DFT results

Q: What does HSE06+D3(BJ) give for the (11-20) surface plane of As2In3P [P3m1] (8.6 Å thick film)?
A: The calculated bandgap is 1.6 eV.
In experiments on bulk As2In3P (alloy, F-43m), the band gap is 0.7 eV (0 K, transmission edge and photoluminescence).

Q: What does DFT-HSE06 give for hafnium carbide (HfC) [P6_3mc]?
A: The calculated bandgap is 0.0 eV.

Task: estimate the DFT-HSE06 result for the (100) surface of SiGe [I-4m2] (7.9 Å film, hydrogen-capped).
Answer: calculated bandgap 1.8 eV
Experimentally, Si0.5Ge0.5 (alloy, amorphous) has an optical gap of 1.43 eV (film, hydrogenated a-Si,Ge:H, about 50 at.% Ge, magnetron sputtered, Tauc plot).

Q: What does HSE06@PBE give for a 2D form of S4Se2Sn3 [P-1] (layer count 1)?
A: The calculated bandgap is 2.1 eV.

Q: What does DFT-PBE give for the (001) surface of marcasite FeTe2 [Pnnm] (3.9 Å film) (remark: doubtful)?
A: The calculated bandgap is 0.0 eV.
When bulk FeTe2 (Pnnm) is measured, the band gap is 0.35 eV (electrical transport).

Q: What does DFT-PBE give for corundum-type indium oxide?
A: The calculated bandgap is 1.4 eV.
In experiments on In2O3 (R-3c), the band gap is 3.0 eV (corundum type, approximate).

Q: What does DFT-HSE06 give for Cd4TeSe2S [P-42m]?
A: The calculated bandgap is 1.5 eV.

Q: What does DFT-HSE06 give for the lithium copper gallium sulfide LiCuGa2S4 [Fmm2]?
A: The calculated bandgap is 2.4 eV.

Q: What does HSE06@PBE give for sodium tetraselenophosphate (Na3PSe4) [P-42_1c]?
A: The calculated bandgap is 1.9 eV.

Task: estimate the PBE0 result for scandium phosphate (ScPO4) [I-4].
Answer: calculated bandgap 7.5 eV
Measurements on ScPO4 (I41/amd) find an optical gap of 7.5 eV (powder, exciton peak in VUV luminescence excitation spectrum).

Task: estimate the DFT-PBE result for the (110) surface of YInN2 [P4/mmm] (9.5 Å film).
Answer: calculated bandgap 0.0 eV

Q: What does DFT (LDA) give for a 2D form of antimony telluride (Sb2Te3) [R-3m] (2-layer-thick film)?
A: The calculated bandgap is 0.4 eV.
As measured, bulk Sb2Te3 (R-3m) has a band gap of 0.3 eV (300 K).

Task: estimate the DFT-PBE result for a slab cut parallel to the (110) plane of indium nitride (InN) (~11 Å thick).
Answer: calculated bandgap 0.4 eV

Q: What does DFT-PBEsol give for HfVNiSi2 [I-4m2]?
A: The calculated bandgap is 0.0 eV.

Task: estimate the PBE+D3(BJ) result for a 2D form of CO2Si2 [I-4m2] (layer count 1).
Answer: calculated bandgap 2.7 eV

Task: estimate the PBE0@PBE result for Al2CdO3S [R-3m].
Answer: calculated bandgap 3.6 eV